Calculated properties

r2SCAN+rVV10 gives delafossite silver ferrite (R3̄m) a volume of 12.2 Å³ per atom. When AgFeO2 (R-3m) is measured, the volume is 12.39 Å³/atom (diffraction).

Boltzmann equation in PET-MAD (on a structure that the potential relaxed and DFT didn't) gives Ra2RhPaO6 (Fm-3m) (temperature: 300) a mean lattice thermal conductivity at 300 K by the Boltzmann equation in a learned potential of 4.80 W/(m K), a lattice thermal conductivity in its best direction at 300 K by the Boltzmann equation in a learned potential of 4.80 W/(m K), a lattice thermal conductivity in its worst direction at 300 K by the Boltzmann equation in a learned potential of 4.80 W/(m K), a ratio of the best direction's lattice thermal conductivity to the worst's at 300 K by the Boltzmann equation in a learned potential of 1.00, a mean lattice thermal conductivity with one isotope of each element at 300 K by the Boltzmann equation in a learned potential of 4.80 W/(m K) and a mean width of the phonons, as a share of their frequency, at 300 K by the Boltzmann equation in a learned potential of 2.6 %.